First-principles data

* Ba3PbSbSe2Br (space group Immm): r2SCAN D(E) averaged from about 0.4 eV below to about 0.4 eV above E$_F$ 0.115 states/eV per atom, maximum zone-centre phonon frequency ω$_{max}$ of the modelled cell 134.6 cm⁻¹
* hexagonal MnGa$_2$Sn$_6$ (space group P-62m, No. 189): HSE12 (remark: not the ground state; doubtful) spin polarization near E$_F$ -15.07 %
* ilmenite CdSnO3 (space group R-3): PET-MAD-S 1.6 (machine-learned potential) volume 13.0 A^3/atom
* tetragonal AlLaRu$_2$Ge$_2$ (space group P4mm, No. 99): PET-OMat-S (machine-learned potential) lowest Γ-point phonon frequency excluding acoustic modes (imaginary reported as negative) 89.75 cm⁻¹
* orthorhombic CaLaCoCu (space group Amm2, No. 38): PBEsol bulk modulus 51 GPa
* Cu6SiO8 (space group F-43m): optB86b-vdW+U calculated bandgap energy 0.58 eV
* rhombohedral KSnSb (space group R3m, No. 160): HSE12s calculated direct band gap 0.787 eV
* monoclinic InGaSe$_2$I$_2$ (space group Cm, No. 8), +0.75% biaxial strain parallel to (010): r2SCAN+D3(BJ) lowest Γ-point phonon frequency excluding acoustic modes (imaginary reported as negative) 26.83 cm⁻¹
* Na4Zn (space group I4/mmm): AM05 (remark: without LO-TO splitting) ω$_{max}$(Γ) 154 cm⁻¹
* hexagonal LuAuSi (space group P6$_3$/mmc, No. 194): r2SCAN+D3(BJ) (remark: doubtful: it includes the strain energy of another functional's geometry) heat of formation -0.82 eV per atom
* triclinic Cs$_2$Hg$_3$Ti$_2$S$_8$ (space group P-1, No. 2): HSE12s calculated direct band gap 3.152 eV
* monoclinic Ga$_2$Al$_2$P$_3$Sb (space group C2, No. 5), 1.5 GPa: HSE06 volume 22.0 A^3/atom
* hexagonal YCuSn (space group P6$_3$mc, No. 186): SCAN+rVV10 D(E) averaged from about 0.2 eV below to about 0.2 eV above E$_F$ 0.141 states/eV per atom
* tetragonal Mg$_2$ScCu$_3$ (space group P4/mmm, No. 123): HSE12 lowest Γ-point phonon frequency excluding acoustic modes (imaginary reported as negative) 93.11 cm⁻¹
* monoclinic Rb$_2$AcLaSe$_4$ (space group P2/m, No. 10): PBEsol volume 34.2 A^3/atom
* tetragonal AcCuOTe (space group P4/nmm, No. 129), -1% biaxial strain parallel to (001): r2SCAN (remark: without LO-TO splitting) ω$_{max}$(Γ) 410 cm⁻¹
* rhombohedral LaHBrI (space group R3m, No. 160): DD-PBE0 calculated direct band gap 5.025 eV
* LiYSSe (space group R3m): r2SCAN lowest Γ-point phonon frequency excluding acoustic modes (imaginary reported as negative) 131.1 cm⁻¹
* monoclinic ZrGeO$_4$ (zirconium germanate) (space group C2/m, No. 12): HSE06 volume 12.9 A^3/atom [measured: ZrGeO4 (I41/a): volume 10.41 Å³/atom (diffraction)]
* orthorhombic ScAlN$_2$ (space group Pmm2, No. 25): r2SCAN volume 9.9 A^3/atom
* PdNi2AgSn2 (space group Cmmm): PBEsol heat of formation -0.15 eV per atom
* CaB2S4 (space group Cccm): SevenNet-0 (machine-learned potential) lowest Γ-point phonon frequency excluding acoustic modes (imaginary reported as negative) 68.34 cm⁻¹
* orthorhombic SiO$_2$ (silica) (space group Pbca, No. 61): r2SCAN lowest Γ-point phonon frequency excluding acoustic modes (imaginary reported as negative) 213.6 cm⁻¹, average high-frequency dielectric constant 3.205, n$_{avg}$ (long-wavelength limit, mean over directions) 1.790 [measured: SiO2 (amorphous): electronic permittivity 2.13 (293 K, square of refractive index); SiO2 (tridymite): refractive index 1.47 (average)]
* Hf3ScTi4Sb4 (space group I4mm): HSE06 calculated bandgap energy 0.00 eV
* GaSb (gallium antimonide), 3 GPa: PBEsol Hill-averaged shear modulus G$_H$ 33.01 GPa, Hill Young's modulus E$_H$ 84.98 GPa, elastic stiffness coefficient c$_{11}$ 96.60 GPa, elastic stiffness coefficient c$_{12}$ 51.63 GPa, elastic stiffness coefficient c$_{44}$ 42.69 GPa [measured: GaSb (F-43m) at ambient pressure: shear modulus 34.2 GPa (isotropic average of measured elastic constants), Young's modulus 85 GPa (polycrystal, 298 K), C11 88.34 GPa (single crystal, 300 K), C44 43.16 GPa (single crystal, 298 K); GaSb (cubic, F-43m) at ambient pressure: C12 40.3 GPa]
* tetragonal LaZrGe (space group P4/nmm, No. 129): r2SCAN calculated bandgap energy 0.00 eV
* hexagonal Y$_2$Ni$_2$Te (space group P-6m2, No. 187): r2SCAN+rVV10 calculated bandgap energy 0.00 eV
* monoclinic B$_4$N$_3$P (space group Cm, No. 8): PET-MAD-S 1.6 (machine-learned potential) (remark: without LO-TO splitting) ω$_{max}$(Γ) 1104 cm⁻¹
* GaPOS3 (space group P1): MACE-MPA-0 (machine-learned potential) lowest Γ-point phonon frequency excluding acoustic modes (imaginary reported as negative) 72.67 cm⁻¹
* tetragonal Al$_3$AsSb$_2$ (space group I-4m2, No. 119), under uniaxial strain of -3% in the [001] direction: r2SCAN volume 26.9 A^3/atom
* orthorhombic CoPSe (cobalt phosphoselenide) (space group Pmn2$_1$, No. 31): vdW-DF-cx volume 15.1 A^3/atom
* hexagonal Hf$_4$InSnN$_2$ (space group P-6m2, No. 187): BEEF-vdW D(E) averaged from about 0.2 eV below to about 0.2 eV above E$_F$ 0.399 states/eV per atom